First-principles data

La2Mn2CGe2 (C2/m), (010) surface, 6.1 Å film | GGA-PBEsol | WF: 3.6 eV
VPd₂Au (R3m, No. 160) | MACE-MPA-0 (machine-learned potential) | formation energy from the elements: -0.1 eV/atom
4H-cadmium dibromide, isolated sheet, 4 monolayers | HSE06+D3 | calculated band gap: 4.2 eV [experiment: bulk CdBr2 (R-3m): optical gap = 4.96 eV (lowest exciton absorption band)]
Ba2MgPd4In3 (P-4m2), neutral Pd vacancy (site 1 of 3), 30-atom cell, from the pure elements | GGA-PBEsol | formation energy E_f: 0.9 eV
MgTaRh₂ (P4/mmm, No. 123), hafnium incorporated on the tantalum sublattice, 1-in-8 replacement | GGA-PBEsol | ΔE_sub: -1.1 eV
Mg₈Rh₃Au (C2/m, No. 12) | r²SCAN | mean density of states in a window of roughly ±0.4 eV centred on EF: 0.332 states/eV per atom | energy relative to the composition-weighted average of Mg₂Rh and Mg₂Au in their I4/mmm forms: 6.669 meV atom⁻¹
Co₂PdNi₆(001) surface (C2/m, No. 12), d_slab = 14.2 Å | HSE06 (remark: doubtful: it includes the strain energy of another functional's geometry) | surface energy γ: 2.0 J m-2
ordered Mg₀.₅Hg₀.₅Te (Pmn2₁, No. 31) | GGA-PBEsol | calculated band gap: 0.6 eV